Simulation summary

In the lab, Na2SO4 (Cmcm) shows a volume of 12.57 Å³/atom (diffraction). AM05 predicts that Na2SO4 (Cmcm) has a cell volume per atom of 13 A^3/atom.

HSE predicts that MgZrZn (P4/nmm) has a cell volume per atom of 20 A^3/atom.

MGGAC gives ScCr2AlO6 (R3) (-0.8% axial strain in the [0001] direction) a net magnetization of 0.6 μB per atom.

rev-vdW-DF2 gives Hf2SnS4Se2 (P3m1) ((0001) biaxial strain, ε = -0.75%) a cell volume per atom of 23 A^3/atom.

GGA-PBEsol gives Pt4In3Sn (Fmmm) (lattice fixed to that of Pt4In3Ga) an elastic-constant Debye temperature T_D of 174.9 K.

HSE predicts that Fe7Ni (Pmmm) ((001) biaxial strain, ε = -0.75%) has a cell volume per atom of 12 A^3/atom.

r²SCAN predicts that BaLa2Fe (R-3m) has a heat of formation of 0.4 eV per atom.

Experiment gives unstrained SrO2 (I4/mmm) a volume of 13.76 Å³/atom (diffraction). HSE predicts that SrO2 (strontium peroxide) (I4/mmm) (+1% axial strain in the [100] direction) has a cell volume per atom of 14 A^3/atom.